Calculated properties

tetragonal Cu₂CoSnS₄ (copper cobalt tin sulphide) (I4̄2m); r2SCAN meta-GGA; conduction-band density-of-states effective mass: 4.5 m0; Nc at room temperature: 2.4e+20 per cm³; spacing of the two lowest conduction bands in the spin channel of the CBM: 0.16 eV; hole effective mass mh*: 1.1 m0; valence-band density-of-states effective mass: 1.3 m0; effective density of states for holes at room temperature: 3.8e+19 per cm³ [observed: hole mass 0.47 m_e (polycrystal, 1.7e+18 carriers per cm³, 298 K, density-of-states mass from Seebeck and Hall data)]
orthorhombic RbLiAg₂Cl₄ (rubidium lithium silver chloride) (I222); r²SCAN+rVV10; conduction-band density-of-states effective mass: 0.51 m0; Nc at room temperature: 9.3e+18 per cm³; energy separation between the two lowest conduction bands: 2.36 eV; hole effective mass mh*: 0.93 m0; valence-band density-of-states effective mass: 0.95 m0; effective density of states for holes at room temperature: 2.3e+19 per cm³
TlSr2LaS4 (P2/m); r²SCAN+rVV10; conduction-band density-of-states effective mass: 0.91 m0; Nc at room temperature: 2.2e+19 per cm³; energy separation between the two lowest conduction bands: 1.30 eV; hole effective mass mh*: 0.52 m0; valence-band density-of-states effective mass: 0.56 m0; effective density of states for holes at room temperature: 1.1e+19 per cm³
orthorhombic CaMnO₆SrTi (Pma2); r²SCAN+U; conduction-band density-of-states effective mass: 1.2 m0; Nc at room temperature: 3.4e+19 per cm³; spacing of the two lowest conduction bands in the spin channel of the CBM: 0.00 eV; hole effective mass mh*: 1.7 m0; valence-band density-of-states effective mass: 3.1 m0; effective density of states for holes at room temperature: 1.4e+20 per cm³